Computed values

Ca6SO2Cl6 in P-31m by r2SCAN+D3(BJ)-ATM -> energy of formation -2.8 eV/atom
MnCo2Zn3 in Cmmm by DFT (PBEsol) -> density of states within about 0.2 eV of the Fermi level 0.862 states/eV per atom, spin polarisation near the Fermi level -56.97 %, largest spin moment on one atom 2.901 μB
CdSe in #136 by HSE06 hybrid DFT -> theoretical band gap 1.7 eV; vs experimental value: CdSe (hexagonal, P63mc): band gap 1.74 eV
BaCuSbTe3 in #11 by HSE06 hybrid DFT -> volume 33 Å³/atom
Ca2PbBiO6 in R3, -1% biaxial strain in the (10-10) plane by MACE-MPA-0 (machine-learned potential) -> energy relative to the unstrained cell 1.432 meV/atom, mean in-plane stress, positive in tension -1.547 GPa
CO2 in #64, at 1 GPa by r2SCAN+rVV10 -> hole mass (harmonic mean over directions) 2.455 m_e
Rb2AgLuF6 in #225 by HSE06+BSE (remark: doubtful) -> binding energy of the lowest direct exciton 2.665 eV
La5Ag4Zn in #123 by r2SCAN meta-GGA -> volume 27 Å³/atom
C2F6Se in P21/m by HSE06+D3(BJ) -> theoretical band gap 4.1 eV
Ta2Re4Mo in #12 by MACE-MPA-0 (machine-learned potential) -> shear modulus (Hill average) 115.4 GPa, Young's modulus (Hill average) 309.8 GPa, Poisson's ratio (Hill average) 0.342, longitudinal speed of sound in a polycrystal 5.173 km/s, transverse speed of sound in a polycrystal 2.536 km/s, elastic Debye temperature 337.2 K
VRhPtPd in P4mm by DFT (PBEsol) -> theoretical band gap 0.0 eV
Ga2STe2 in #12 by LDA (VWN) -> theoretical band gap 0.7 eV
ZnPd3 in #194 by HSE06 hybrid DFT -> theoretical band gap 0.0 eV
CaLaPTe in R3m by DFT-LDA -> theoretical band gap 0.5 eV
Mo4Ru3Al in #47 by MACE-MPA-0 (machine-learned potential) (remark: without LO-TO splitting) -> top optical phonon 287 cm-1
Ni2GeSi in #129 by r2SCAN meta-GGA -> density of states within about 0.2 eV of the Fermi level 0.283 states/eV per atom
Mg2CdZnO4 in #156, +1.2% biaxial strain in the (0001) plane by rSCAN -> mean electron mass 0.29 m_e
InYAl2N4 in #156, -3% biaxial strain in the (0001) plane by DFT (PBEsol) (remark: doubtful) -> mean electronic relative permittivity 6.418, long-wavelength refractive index (mean over directions) 2.533
VFe in #123 by DFT-LDA -> energy of formation -0.2 eV/atom
Sn3SeTe2 in I4/mmm by MS-B86bl -> volume 30 Å³/atom
Mn5Fe2Pt3 in #123 by optB88-vdW -> density of states within about 0.2 eV of the Fermi level 0.770 states/eV per atom, spin polarisation near the Fermi level 36.44 %, largest spin moment on one atom 3.608 μB
Ga5Al3Se7S in #156, at 1.5 GPa by rev-vdW-DF2 -> hole mass (harmonic mean over directions) 0.298 m_e
Mg3InN3 in #194 by DFT (PBEsol) -> elastic constant C33 226.8 GPa, elastic constant C44 6.59 GPa, Poisson's ratio (Hill average) 0.392
K2HgSe2 in #12 by r2SCAN0 -> theoretical smallest direct gap 3.567 eV
AgAlSe2 in Pna21, on the lattice of AgAlS2 by r2SCAN meta-GGA (remark: doubtful: a control may not isolate what it is meant to, or may not be quite as described) -> theoretical smallest direct gap 2.538 eV; vs experimental value: unstrained AgAlSe2 (I-42d): band gap 2.55 eV
In2Al5P5Sb2 in R3m by r2SCAN meta-GGA -> volume 24 Å³/atom
Ba2SrP2O8 in #166 by r2SCAN meta-GGA -> volume 14 Å³/atom
PdNi2B in Cmcm, -1% biaxial strain in the (001) plane by MACE-MPA-0 (machine-learned potential) -> volume 11 Å³/atom
ZrPt6Cu in P4/mmm, at 4 GPa by r2SCAN meta-GGA -> reflectance at 589 nm 58.87 %, refractive index at 589 nm 4.448, extinction coefficient at 589 nm 3.684, refractive index at 193 nm 1.303, extinction coefficient at 193 nm 1.888
Sr2HfSe4 in #139 by HSE06 hybrid DFT -> theoretical band gap 0.9 eV
Lu3ScGe4 in Cm, -1% biaxial strain in the (010) plane by HSE06 hybrid DFT -> theoretical band gap 0.0 eV
HfNi7 in #187 by HSE06 hybrid DFT (remark: doubtful: the cell isn't fully relaxed) -> volume 12 Å³/atom